Simulation summary

compound; symmetry; case; theory; remark; result; lab value
rhombohedral perovskite BiAlO3; -; -; PBE; -; hole mass (harmonic mean over directions) 1.569 m_e; -
ordered Ba0.5Ca0.5Pd2Bi2; I4/mmm; -; PET-OMAD-S (machine-learned potential); -; "elastic constant C44 14.46 GPa; Poisson's ratio (Hill average) 0.368; longitudinal speed of sound in a polycrystal 2.951 km/s; transverse speed of sound in a polycrystal 1.347 km/s; elastic Debye temperature 153.8 K"; -
PdCo5; P-6m2; (11-20) in-plane biaxial strain of -2.4%; LDA; -; "density of states within about 0.2 eV of the Fermi level 0.924 states/eV per atom; spin polarisation near the Fermi level -60.62 %; largest spin moment on one atom 1.672 μB"; -
AlB3N2P2; Pmm2; -; optB88-vdW; -; volume 13.5 Å³ per atom; -
ordered Mg0.5Cd0.5Te; P3m1; -; MACE-MPA-0+D3(BJ) (machine-learned potential); -; volume 34.2 Å³ per atom; -
tetragonal BaTiO3; -; lattice fixed to that of PbTiO3; GW (G0W0 from PBE); -; theoretical smallest direct gap 4.151 eV; unstrained BaTiO3 (tetragonal, P4mm): smallest direct gap = 3.13 eV (single crystal, 298 K, from k^2 extrapolation, optical absorption edge)
NaCl; -; pressurized to 4 GPa; SCAN; -; volume 19.5 Å³ per atom; NaCl (Fm-3m) at ambient pressure: volume = 22.43 Å³/atom (diffraction)
AlIn2N3; P-3m1; -; PET-OMat-S+D3(BJ) (machine-learned potential); -; volume 11.2 Å³ per atom; -
hcp Co; P63/mmc; (0001) in-plane biaxial strain of -0.8%; MEAM (force field); -; volume 10.9 Å³ per atom; unstrained Co (P63/mmc): volume = 11.08 Å³/atom (diffraction)
Ba4GaTaO8; C2/m; under uniaxial strain of +2.4% in the [100] direction; PBE; doubtful; hole mass (harmonic mean over directions) 3.382 m_e; -
TlSbGe2N4; I-4; -; SCAN; -; density of states within about 0.2 eV of the Fermi level 0.378 states/eV per atom; -
AgCuNiSn; Pmm2; under uniaxial strain of -3% in the [001] direction; PET-OMat-S (machine-learned potential); -; "energy relative to the unstrained cell 3.567 meV/atom; uniaxial stress, positive in tension -2.522 GPa"; -
ReSSe; R3m; -; optB88-vdW; -; lowest optical phonon at the zone centre (negative if imaginary) 161.2 cm⁻¹; -
WTiTe4; -; two-dimensional structure; PBE; doubtful: it includes the strain energy of another functional's geometry; formation energy -0.27 eV per atom; -
CaCuGeSe3; P-6; -; PET-OMat-S (machine-learned potential); -; volume 24.0 Å³ per atom; -
thiospinel CuNi2S4; -; -; WC; doubtful: it includes the strain energy of another functional's geometry; formation energy -0.40 eV per atom; -
Ga2SiTe; P3m1; -1% biaxial strain in the (0001) plane; PBE+D3(BJ); -; "lattice constant a 4.108 Å; lattice constant c 6.950 Å; density 4.824 g/cm³; mean distance to the nearest neighbour 2.481 Å; shortest distance from Te to its first shell of neighbours 2.714 Å; longest distance from Te to its first shell of neighbours 2.857 Å"; -
Pb3Cd3S2Se4; P4mm; -0.8% biaxial strain in the (110) plane; PBE; -; volume 25.8 Å³ per atom; -
ordered Ga1.5Al0.5O3; Cm; -; r²SCAN; doubtful: it includes the strain energy of another functional's geometry; formation energy -2.41 eV per atom; -
TaAs; I41md; -; optB88-vdW; -; volume 17.8 Å³ per atom; -
Ir3Pd; Pm-3m; -; PBEsol; without LO-TO splitting; highest zone-center phonon 217 cm⁻¹; -
BiPd; P63/mmc; -; r²SCAN; -; "density of states within about 0.2 eV of the Fermi level 0.443 states/eV per atom; mean Fermi velocity 9.119 10⁵ m/s"; -
Cd2ZnS3; I-4m2; (001) in-plane biaxial strain of +3%; HSE06@PBE; -; theoretical band gap 2.11 eV; -
ZnSiN2; R3m; (0001) in-plane biaxial strain of -2.4%; r²SCAN; -; volume 10.1 Å³ per atom; -
ScTaO4; P-4m2; -; PBEsol; -; volume 10.4 Å³ per atom; -
RbFeSn3O8; Cm; -; PBE+U; -; theoretical gap between filled and empty bands at the mesh's k-points, which can be wider than the band gap (0 if under 0.1 eV) 1.64 eV; -
CsRbSnBrI5; Imm2; -; LAK; -; theoretical band gap 0.68 eV; -
Ge5Si9; R3m; [0001] axis strained by +1.5%, remaining dimensions unchanged; GFN1-xTB (tight binding); -; theoretical smallest direct gap 0.682 eV; -
ordered LiTa0.5Nb0.5O3; R-3; -; PBE; -; volume 10.8 Å³ per atom; -
ordered CdS0.25Se0.5Te0.25; Cm; -; Stillinger-Weber (force field); -; bulk modulus 52 GPa; -
SrSnO3; P63mc; -; r²SCAN; -; formation energy -2.20 eV per atom; -
GaVC2; P63mc; -; r²SCAN; -; formation energy 0.25 eV per atom; -